Simulation summary

At the PBE0-1/3 level, ordered In0.6Al0.2Ga0.2P0.2As0.8 (C2) (ε_biax = -3% in the (100) plane) (remark: doubtful: the cell may not be fully relaxed) shows a calculated minimum vertical band gap of 2.280 eV.
According to DFT (LDA), CsKSn2As2 (P3m1) has a me* of 0.31 m0.
According to r²SCAN+D4, C5H10N2Te2 (C2/c) (at a pressure of 6 GPa) has a volume of 8.6 A^3/atom.
According to MACE-MPA-0 (machine-learned potential), Zr3Ni4Si3Ge (Imm2) (ε_biax = -1% in the (001) plane) has a volume of 14.5 A^3/atom.
At the MACE-MPA-0 (machine-learned potential) level, ordered InAs0.4P0.4Sb0.2 (P1) (ordering with P1 symmetry, 56% of pairs unlike) shows a volume of 29.4 A^3/atom.
At the DFT (PBEsol) level, ordered Ge0.2Si0.8 (Imm2) shows a hole effective mass mh* harmonically averaged over directions of 0.194 m0.
According to PET-OMAD-S (machine-learned potential), ZnSc2SnN4 (Pm) has a Hill shear modulus of 46.93 GPa, a Young's modulus (Voigt–Reuss–Hill average) of 126.4 GPa, a Poisson's ratio νH in the Hill approximation of 0.347, a vL (polycrystal) of 6.345 km/s, an isotropic aggregate VS of 3.072 km/s and a Debye temperature ΘD from the average sound velocity of 428.8 K.
At the PET-OMat-S (machine-learned potential) level, Cr2Rh3 (I4/mmm) (remark: without LO-TO splitting) shows a highest Γ-point phonon frequency of 215 cm-1.
Measurements on BaAgSb (P63/mmc) find a volume of 30.99 Å³/atom (diffraction). According to DFT (PBEsol), BaAgSb (P-6m2) has a volume of 30.5 A^3/atom.
According to DFT (r2SCAN), BaScRhO6 (P312) has a magnetic moment of 0.22 μ_B/atom.
At the vdW-DF2 level, ordered CuCo2Sn0.75Si0.25 (R-3m) (at a pressure of 2 GPa) shows a spin polarization near the Fermi level of -2.39 % and a largest atomic spin magnetic moment of 0.147 μB.
At the hybrid DFT (HSE06) level, hexagonal ZrO (P-62m) (at 15 GPa) shows a calculated band gap of 0.00 eV.
According to DFT (PBEsol), FePdNi (Amm2) has a density of 9.995 g cm⁻³, an average distance from each atom to its closest neighbor of 2.524 angstrom, a lattice constant a of 3.705 angstrom, a cell length b of 3.614 angstrom, a length of lattice vector c of 10.97 angstrom and an average Pd-site bond length (12 nearest neighbors) of 2.598 angstrom.
At the DFT (PBEsol) level, TiPt2Al5 (I4/mmm) (uniaxial strain ∥ [100]: -2.4%) shows a calculated band gap of 0.00 eV.
According to DFT (PBEsol), COTe (R3m) (remark: doubtful: it includes the strain energy of another functional's geometry) has a formation energy per atom of 0.03 eV/atom.
In the lab, unstrained PbZrO3 (Amm2) shows a volume of 14.36 Å³/atom (diffraction). At the r²SCAN+SOC level, PbZrO3 (Amm2) (-1.5% uniaxial strain along [001]) shows a volume of 14.6 A^3/atom.
According to PET-OMAD-S (machine-learned potential), CaNiSi2 (P63/mmc) (uniaxial strain ∥ [0001]: +1%) has a volume of 17.0 A^3/atom.
At the DFT (PBEsol) level, ordered CdS0.8Se0.2 (I4/m) (uniaxial strain ∥ [001]: +1%) shows a calculated band gap of 0.00 eV.
At the PBE0 level, Mg4Hg4TeSSe6 (Cm) shows a calculated minimum vertical band gap of 1.394 eV.
As measured, ZnS0.5Te0.5 (alloy) has a band gap of 2.36 eV. According to DFT (r2SCAN), Zn2STe (I-42d) has a calculated band gap of 2.01 eV.
According to DFT (r2SCAN), Mg3Pt2In2 (R-3m) (same cell size and shape as Mg3Ni2In2) has an average distance from each atom to its closest neighbor of 2.640 angstrom and an average Pt-site bond length (11 nearest neighbors) of 2.832 angstrom.
At the DFT (r2SCAN) level, ordered Rb2Zr0.5Ti0.5As2 (I222) shows a formation energy per atom of -0.85 eV/atom.
At the rVV10 level, CH4N2Se (P21212) shows a volume of 11.8 A^3/atom.
At the HSE06+D3 level, SiH3F2NOS (P-1) (at 0.5 GPa) shows a me* of 0.80 m0.